Computed values

* tetragonal HfTa2C3 in I4/mmm: DFT-PBEsol mean density of states in a window of roughly ±0.2 eV centred on E_F 0.286 states/eV per atom
* trigonal ordered Mg0.25Zn0.75O in P3m1, Ag-on-Mg substitution, 1 in 4: DFT-PBEsol calculated largest gap near E_F 0.740 eV, calculated HOMO-LUMO gap 0.000 eV; vs experiment: Mg0.25Zn0.75O (alloy, P63mc): band gap 3.83 eV (film, optical absorption)
* tetragonal GaBSb2 in P-4m2, neutral native B interstitial, 32-atom cell: DFT-r2SCAN maximum host-atom displacement 0.762 angstrom
* monoclinic WTeO6 in P21: DFT-r2SCAN atomic volume 13.0 A^3/atom
* trigonal In2GaAsSb2 in P3m1, Zn-on-In substitution (next to 3 As and 1 Sb), 1 in 8: PET-OMat-S (machine-learned potential) energy of substitution 0.26 eV
* orthorhombic Pt2AgCu3 in Amm2, (010)-oriented surface, 7.4 Å film: rev-vdW-DF2 calculated bandgap energy 0.00 eV
* orthorhombic CoSBr in Pmmn, 2D slab, 1 layer: rVV10 cleavage energy 0.37 J/m²
* trigonal Cr2WMoN4 in P3m1, Ti-on-Mo substitution, 1 in 4: rev-vdW-DF2 mean density of states in a window of roughly ±0.4 eV centred on E_F 0.571 states/eV per atom